{"formula": "Hf3ZrS4Se4", "sg": "Pm", "xc": "PET-MAD-S 1.6+D3(BJ) (machine-learned potential)", "V/N [A^3/atom]": 24.0}
{"formula": "HfPtGe2", "sg": "Pmn2_1, no. 31", "xc": "MACE-MPA-0 (machine-learned potential)", "V/N [A^3/atom]": 18.2}
{"formula": "Bi2InSbTe6", "sg": "Cm", "xc": "PBE+D3(BJ)", "V/N [A^3/atom]": 32.4}
{"formula": "YPt5", "sg": "P6/mmm", "xc": "GGA-PBEsol", "V/N [A^3/atom]": 17.7}
{"formula": "TaNbRu2", "sg": "P4/mmm, no. 123", "xc": "r²SCAN", "V/N [A^3/atom]": 15.9}
{"formula": "K2RbBi", "sg": "Fm-3m, no. 225", "xc": "PBE+D3", "V/N [A^3/atom]": 41.3}
{"formula": "Ta3TiGe2Si6", "sg": "C2, no. 5", "xc": "PET-OMat-S (machine-learned potential)", "V/N [A^3/atom]": 15.0}
{"formula": "Al3P2Sb", "sg": "Imm2", "xc": "PET-MAD-S 1.6+D3(BJ) (machine-learned potential)", "V/N [A^3/atom]": 22.8}
{"formula": "body-centered cubic nickel", "experimental value": "Ni (Fm-3m): volume 10.94 Å³/atom (293 K, diffraction)", "xc": "MEAM (force field)", "V/N [A^3/atom]": 10.9}
{"formula": "L12 FeNi3", "experimental value": "volume 11.14 Å³/atom (diffraction)", "xc": "EAM (force field)", "V/N [A^3/atom]": 11.1}
{"formula": "FeCo2Pt", "sg": "Pmmm", "xc": "EAM (force field)", "V/N [A^3/atom]": 11.8}
{"formula": "lithium aluminum disulfide", "sg": "R3m, no. 160", "xc": "GGA-PBE", "V/N [A^3/atom]": 20.3}